Simulation summary

| formula | space group | case | functional | remark | result | experimental value |
|---|---|---|---|---|---|---|
| TaCo | Pm-3m | - | PBEsol | not the ground state | volume 14.0 Å³ per atom | - |
| SnSi2O6 | C2 | +1% strain applied along the [100] axis | rigid-ion Morse (force field) | - | energy relative to the unstrained cell 0.206 meV/atom; uniaxial stress, positive in tension 0.495 GPa | - |
| carbon | - | sheet, in-plane uniaxial ε = +1.5%, ⊥ shortest lattice translation | HSE06 | - | computed band gap 0.00 eV | - |
| CaMgOS | R3m | - | GW (G0W0@PBEsol) | - | computed band gap 3.78 eV | - |
| gallium antimonide | - | - | HSE06 | - | computed smallest direct gap 0.663 eV | band gap 0.72 eV (cubic, 300 K) |
| Al3ScN4 | P-43m | - | PBEsol | - | computed smallest direct gap 3.582 eV | - |
| Sr2CaWO6 | Fm-3m | at 4 GPa | HSE06@PBE | - | computed band gap 4.71 eV | Sr2CaWO6 (P21/c) at ambient pressure: band gap 3.6 eV (powder, diffuse reflectance) |
| rutile titanium dioxide | P42/mnm | - | GW (G0W0@PBE) | - | computed band gap 3.13 eV | band gap 3.0 eV (rutile, bulk) |
| SbI3Cl8 | P-1 | - | PBE+D3(BJ) | without LO-TO splitting | highest zone-center phonon 341 cm⁻¹ | - |
| Sn4S7Se | R3m | -2% strain applied along the [0001] axis | PBE | - | computed smallest direct gap 0.870 eV | - |
| CsGeI2Br | Pmmm | -0.8% equibiaxial strain in (001) | PBEsol | - | volume 37.2 Å³ per atom | - |
| rubidium hydroxide | P21/m | +1.5% equibiaxial strain in (010) | HSE06 | - | computed smallest direct gap 4.955 eV | - |
| RhCo3Si4 | R3 | +1.6% equibiaxial strain in (0001) | PBE | - | volume 11.7 Å³ per atom | - |
| Ta2NbN3 | P-6 | - | SevenNet-l3i5 (machine-learned potential) | - | bulk modulus 266 GPa | - |
| GaScCl6 | R3 | - | PET-OMat-S+D3(BJ) (machine-learned potential) | - | volume 24.5 Å³ per atom | - |
| Zn3Si2GeN6 | P31m | -0.8% uniaxial strain along [11-20] | PET-OMat-S (machine-learned potential) | - | energy relative to the unstrained cell 0.539 meV/atom; uniaxial stress, positive in tension -1.909 GPa | - |
| AlB4N3As2 | Cm | - | rev-vdW-DF2 | - | computed band gap 0.51 eV | - |
| hexagonal-diamond germanium | - | - | PBEsol | - | lattice constant a 4.007 Å; lattice constant c 6.602 Å; density 5.254 g/cm³; mean distance to the nearest neighbour 2.458 Å; shortest distance from Ge to its first shell of neighbours 2.458 Å; longest distance from Ge to its first shell of neighbours 2.472 Å | Ge (P63/mmc): a = 3.986, c = 6.577 Å (nanostructure, synchrotron X-ray diffraction); Ge (diamond, Fd-3m): density 5.35 g/cm³ (293 K) |
| HfSi2O6 | C222 | - | MACE-MPA-0 (machine-learned potential) | - | volume 17.1 Å³ per atom | - |
| barium titanate | C2221 | +0.8% equibiaxial strain in (001) | PBE | - | hole mass (harmonic mean over directions) 1.760 m_e | - |
| B2 iron rhodium | Pm-3m | - | PBEsol | - | bulk modulus 224 GPa | - |
| Ge2SnSiN4 | I-4 | - | r²SCAN | - | computed band gap 0.00 eV | - |
| NiAs-type MoN | P63/mmc | +2% biaxial strain in the (0001) plane, other dimensions held | PBEsol | doubtful | energy relative to the unstrained cell 19.14 meV/atom | - |
| HInO2 | Pmn21 | at 10 gigapascals | PBE | - | computed smallest direct gap 2.226 eV | HInO2 (Pmn21): optical gap 3.7 eV (at an unstated temperature, by diffuse reflectance, on a powder) |